Simulation summary

[revPBE0] HfSnPtS6 (P312): calculated Eg = 2.97 eV
[hybrid DFT (HSE06)] luzonite Cu3AsS4: calculated Eg = 0.79 eV [experiment: band gap = 1.2 eV]
[GAM] Mo4CrSi3 (I4/mcm), under biaxial strain of -0.5% in the (100) plane: calculated Eg = 0.00 eV
[DD-RSH-CAM] CdB2O4 (I4/m), -2.4% uniaxial deformation along [001]: calculated Eg = 6.18 eV
[DFT (r2SCAN)] ordered Sn0.75Ge0.25Te (Pmmm): calculated Eg = 0.00 eV
[DFT (PBEsol)] NbPt3 (Pm-3m): calculated Eg = 0.00 eV
[hybrid DFT (HSE06)] wurtzite-stannite Cu2ZnGeS4 (Pmn21), +0.8% uniaxial strain along [010]: calculated Eg = 1.84 eV [experiment: unstrained Cu2ZnGeS4 (orthorhombic, Pmn21): band gap = 2.2 eV]
[HSE12s] PbZn3S2Se2 (Pmm2): calculated Eg = 1.64 eV
[DFT (r2SCAN)] K6OSe2 (P-3m1), +1.5% shear, axes [1-100] and [0001]: calculated Eg = 2.11 eV
[DFT (PBEsol)] Sc2MnIr2NiAl2 (P-4m2): calculated Eg = 0.00 eV
[PBEsol+DMFT] PtCo3Ni (R3m), +0.75% uniaxial deformation along [010]: calculated Eg = 0.00 eV
[HSEsol] Ti3Mo4 (I4/mmm), +1.6% biaxial strain in the (001) plane, other dimensions held: calculated Eg = 0.00 eV